Computed values

- TiNbO4 (space group I-4m2): CHGNet 0.3.0 (machine-learned potential) mean atomic volume 12.6 Å^3/atom
- ordered Mg0.75Zn0.25O (space group C2/m, No. 12), ordered, space group C2/m, 42% unlike pairs: rigid-ion Morse (force field) mean atomic volume 9.4 Å^3/atom
- VW2N3 (space group Amm2, No. 38): PET-MAD-S 1.6 (machine-learned potential) mean atomic volume 9.7 Å^3/atom
- CdZnSeTe (space group R3m): PET-OMAD-S (machine-learned potential) mean atomic volume 28.0 Å^3/atom
- La2TiGaO6 (space group P4/mmm, No. 123): DFT-LDA mean atomic volume 11.5 Å^3/atom
- Cu3In4 (space group I4/mmm, No. 139): r²SCAN mean atomic volume 19.2 Å^3/atom
- orthorhombic perovskite BaTiO3: SevenNet-0 (machine-learned potential) mean atomic volume 13.6 Å^3/atom [lab value: volume = 12.87 Å³/atom (diffraction)]
- KRbAu2 (space group Fm-3m), -0.8% biaxial strain in the (001) plane: MACE-MPA-0 (machine-learned potential) mean atomic volume 34.2 Å^3/atom